Formula	Space group	Case	Method	Remark	Result	experimental value
NbO2	-	sheet	HSE06 hybrid DFT	doubtful: this k-mesh is coarse for a metal	work function 7.34 eV	-
Y2Sc3AlN6	C2/m	(010) surface, 14.6 Å film	DFT (PBE)	-	ionization potential 2.85 eV	-
Be2CaCS	P3m1	(11-20)-oriented surface, 5.1 Å thick	WC	-	ionization potential 3.08 eV	-
Co4ZrSc	F-43m	neutral V_{Co}, relative to the pure elements, supercell of 24 atoms	SevenNet-l3i5 (machine-learned potential)	-	formation energy 1.72 eV	-
hexagonal cesium cadmium tribromide	-	-	HSE06@PBE	-	calculated smallest direct gap 4.006 eV	optical gap = 4.1 eV (experimental value quoted from earlier work)
Zn4HgS5	R3m	-	DFT (PBEsol)	-	volume 20.3 Å³ per atom	-
AlBAsSb	R3m	(11-20)-oriented surface, 3.9 Å thick	r2SCAN meta-GGA	-	electron affinity 4.02 eV	-
InGa4AlSb6	P3m1	neutral Ga vacancy (site 1 of 4), 36-atom cell	DFT (PBE)	doubtful: the moment doesn't fit the electron count, so bands are partly filled on this k-mesh	net spin moment of the cell 0.749 μB; largest spin moment on one atom 0.066 μB	-